Computed values

With DFT-r2SCAN, we obtain for CuAu-ordered GaAs$_{0.5}$P$_{0.5}$ a theoretical band-gap energy of 1.55 eV. As measured, GaAs0.5P0.5 (alloy, F-43m) has a band gap of 2.0 eV (300 K).